Computed values

DFT (PBEsol) run on tetragonal Pb4FeRuTa2O12 (space group I4/mmm) finished: average volume per atom = 12.7 A^3/atom
DFT (PBEsol) run on trechmannite (AgAsS2), (0001) in-plane biaxial strain of +1% finished: average volume per atom = 20.5 A^3/atom; vs expt.: unstrained AgAsS2 (R-3): volume = 21.44 Å³/atom (diffraction)
rSCAN run on CrVO4 (space group Cmmm), started as Cmmm finished: total magnetic moment per atom = 0.50 μB per atom
DFT (PBE) run on tetragonal zirconia (space group P42/nmc) finished: cell length a = 3.611 angstrom, c-axis length = 5.266 angstrom, crystal density = 5.960 g/cm³, average distance from each atom to its closest neighbor = 2.072 angstrom, min. O–1NN distance = 2.072 angstrom, longest O–neighbour distance in the first coordination sphere = 2.072 angstrom; vs expt.: a = 5.11 Å (tetragonal, face-centred fluorite-type cell), density = 6.1 g/cm³ (tetragonal, theoretical density)